compound, space group, system, functional, result, lab value
V2CN, P-6m2, -, r²SCAN, volume per atom 10.2 Å³ per atom, -
diyttrium carbide electride, -, -, r²SCAN+rVV10, density of states N(E) averaged over approximately EF ± 0.2 eV 0.754 states/eV per atom; mean magnitude of the group velocity on the Fermi surface 2.260 10⁵ m/s, -
TiNbCN, P3m1, -, SevenNet-0 (machine-learned potential), B0 258 GPa, -
Al2N, I41/amd, -, r²SCAN+D3(BJ)-ATM, calculated band gap 0.00 eV, -
lanthanum hexaboride, Pm-3m, -, AM05, density of states N(E) averaged over approximately EF ± 0.2 eV 0.128 states/eV per atom, -
InAuPdSb, P3m1, -, PBEsol, volume per atom 21.0 Å³ per atom, -
palladium, -, at a pressure of 4 GPa, PBEsol, ρ(300 K) 7.6 μΩ·cm, "Pd (Fm-3m) at ambient pressure: resistivity = 10.54 μΩ cm (polycrystal, 293 K, handbook value)"
cubic Sr2Si, Fm-3m, -, PBEsol, B0 31 GPa, -
Zr3Al, Pm-3m, at 2 GPa, PBE+SOC, density of states N(E) averaged over approximately EF ± 0.2 eV 0.704 states/eV per atom; mean magnitude of the group velocity on the Fermi surface 3.485 10⁵ m/s, -
TiCoCuAl, P4mm, -, PBEsol, formation energy from the elements -0.37 eV/atom, -
B1 calcium sulfide, -, at a pressure of 1 GPa, PBEsol, a 5.609 Å; volumetric mass density 2.715 g/cm³; average nearest-neighbour interatomic distance 2.805 Å; minimum first-shell distance around Ca 2.805 Å; longest Ca–X distance (X = first-shell neighbor) 2.805 Å; volume change -1.566 %, "CaS (Fm-3m) at ambient pressure: a = 5.695 Å (powder, 298 K); CaS (cubic, Fm-3m) at ambient pressure: density = 2.6 g/cm³"
Na4I3F, Pm-3m, -, PBEsol, formation energy from the elements -1.55 eV/atom, -